Computed values

delta-NbNi3 by rev-vdW-DF2 -> length of lattice vector a 4.231 Å, b lattice parameter 5.085 Å, lattice constant c 4.528 Å; vs experiment: a = 4.26, b = 5.116, c = 4.565 Å (diffraction, on the paper's own axes)
Ba2In2Se5 (Pbca, no. 61) by PBE+D3 -> length of lattice vector a 12.236 Å, b lattice parameter 13.621 Å, lattice constant c 13.133 Å; vs experiment: a = 12.225, b = 13.657, c = 13.182 Å (diffraction, on the paper's own axes)
Sc2Co (I4/mcm, no. 140) by LDA -> length of lattice vector a 6.119 Å, lattice constant c 5.488 Å; vs experiment: a = 6.375, c = 5.616 Å (CuAl2 type)
HfAu2 (I4/mmm, no. 139) by AM05 -> length of lattice vector a 3.515 Å, lattice constant c 8.665 Å; vs experiment: a = 3.527, c = 8.663 Å (MoSi2 type)
hP12-WB2 (P63/mmc) by PBE0 -> length of lattice vector a 3.008 Å, lattice constant c 13.875 Å; vs experiment: a = 2.983, c = 13.879 Å (hexagonal)
half-Heusler TiPtSn by HSE06 -> length of lattice vector a 6.165 Å; vs experiment: a = 6.16 Å (diffraction)
orthorhombic silicon(IV) selenide by r2SCAN+D4 -> length of lattice vector a 5.986 Å, b lattice parameter 9.749 Å, lattice constant c 5.848 Å; vs experiment: a = 5.76, b = 6.03, c = 9.76 Å (diffraction, on the paper's own axes)
1T-germanium(II) iodide by PBE -> length of lattice vector a 4.304 Å, lattice constant c 7.771 Å; vs experiment: a = 4.245 Å (CdI2 type)
ZrS3 (zirconium trisulphide) (P21/m, no. 11) by r2SCAN+rVV10 -> length of lattice vector a 5.147 Å, b lattice parameter 3.637 Å, lattice constant c 9.014 Å, interaxial angle β 97.38 degrees; vs experiment: a = 5.12, b = 3.62, c = 8.98 Å (powder X-ray diffraction, on the paper's own axes)
cubic cadmium(II) selenide (F-43m, no. 216) by AM05 -> length of lattice vector a 6.104 Å; vs experiment: a = 6.05 Å (β (cubic))
witherite (BaCO3) (Pnma) by r2SCAN -> length of lattice vector a 6.450 Å, b lattice parameter 5.346 Å, lattice constant c 8.981 Å; vs experiment: a = 6.428, b = 5.316, c = 8.892 Å (diffraction, on the paper's own axes)
Dy3Ga5O12 (Ia-3d) by r2SCANh -> length of lattice vector a 12.237 Å; vs experiment: a = 12.311 Å (cubic garnet, 300 K, powder XRD)
Pb2NbO2(SeO3)2Cl (P21, no. 4) by revPBE+D3 (remark: D3 may have made this false) -> length of lattice vector a 8.538 Å, b lattice parameter 5.481 Å, lattice constant c 10.914 Å, interaxial angle β 110.76 degrees
tetragonal neodymium orthovanadate by BEEF-vdW -> length of lattice vector a 7.447 Å, lattice constant c 6.497 Å; vs experiment: a = 7.331, c = 6.436 Å (powder)
Ba4Cu3Ge20 (Pm-3n, no. 223) by rev-vdW-DF2 -> length of lattice vector a 10.722 Å; vs experiment: a = 10.676 Å (diffraction)
TiS3 (titanium trisulphide) (P21/m, no. 11) by vdW-DF2 -> length of lattice vector a 5.213 Å, b lattice parameter 3.507 Å, lattice constant c 9.150 Å, interaxial angle β 96.60 degrees; vs experiment: a = 4.968, b = 3.401, c = 8.81 Å (295 K, powder X-ray diffraction, on the paper's own axes)
antifluorite Mg2Sn (Fm-3m) by vdW-DF2 -> length of lattice vector a 6.931 Å; vs experiment: a = 6.765 Å (antifluorite, 298 K)
Ba2ZnV2O8 (P21/c, no. 14) by HSEsol -> length of lattice vector a 7.842 Å, b lattice parameter 16.025 Å, lattice constant c 6.106 Å, interaxial angle β 90.41 degrees
Ba(N3)2 (barium diazide) (P21/m, no. 11) by revPBE+D3 -> length of lattice vector a 5.521 Å, b lattice parameter 4.395 Å, lattice constant c 9.809 Å, interaxial angle β 99.54 degrees; vs experiment: a = 5.448, b = 4.399, c = 9.613 Å (single crystal, single-crystal X-ray diffraction, on the paper's own axes)
Cd4As2Br3 (Pa-3) by vdW-DF-cx -> length of lattice vector a 12.602 Å; vs experiment: a = 12.625 Å (150 K, diffraction)
Tl2O (R-3m) by revPBE (remark: it relaxed far from the starting structure) -> length of lattice vector a 3.686 Å, lattice constant c 59.035 Å; vs experiment: a = 3.516, c = 37.67 Å (trigonal)
orthorhombic calcium zirconium oxide by rVV10 -> length of lattice vector a 5.817 Å, b lattice parameter 8.080 Å, lattice constant c 5.621 Å; vs experiment: a = 5.759, b = 8.007, c = 5.583 Å (diffraction, on the paper's own axes)
Na2SiO3 (Cmc21) by optB86b-vdW -> length of lattice vector a 10.568 Å, b lattice parameter 6.096 Å, lattice constant c 4.827 Å; vs experiment: a = 10.43, b = 6.02, c = 4.81 Å (diffraction, on the paper's own axes)
C14 TaMn2 by LDA -> length of lattice vector a 4.706 Å, lattice constant c 7.731 Å; vs experiment: a = 4.864, c = 7.943 Å (C14)
ferruccite (sodium fluoborate) (Cmcm, no. 63) by rev-vdW-DF2 -> length of lattice vector a 6.832 Å, b lattice parameter 6.170 Å, lattice constant c 6.837 Å; vs experiment: a = 6.842, b = 6.272, c = 6.795 Å (293 K, synchrotron powder XRD, on the paper's own axes)
defect chalcopyrite mercury selenogallate by OFR2 -> length of lattice vector a 5.737 Å, lattice constant c 10.785 Å; vs experiment: a = 5.715, c = 10.78 Å (defect chalcopyrite, 298 K)
L21 Ni2HfAl by r2SCAN-L -> length of lattice vector a 6.062 Å; vs experiment: a = 6.08 Å
double hexagonal close-packed lanthanum metal by r2SCAN+D3 -> length of lattice vector a 3.734 Å, lattice constant c 11.875 Å; vs experiment: a = 3.77 Å (hex, 298 K)
cubic CsPbCl3 (Pm-3m) by r2SCAN+rVV10 -> length of lattice vector a 5.627 Å; vs experiment: a = 5.61 Å (cubic perovskite)
perovskite strontium metagermanate by vdW-DF2 -> length of lattice vector a 3.932 Å
CsCl-type CsI (Pm-3m) by SCAN -> length of lattice vector a 4.589 Å; vs experiment: a = 4.56 Å (CsCl type (B2), 298 K)
1:2 ordered perovskite barium magnesium niobium oxide by r2SCAN+D4 -> length of lattice vector a 5.773 Å, lattice constant c 7.085 Å; vs experiment: a = 5.8, c = 7.09 Å (powder X-ray diffraction)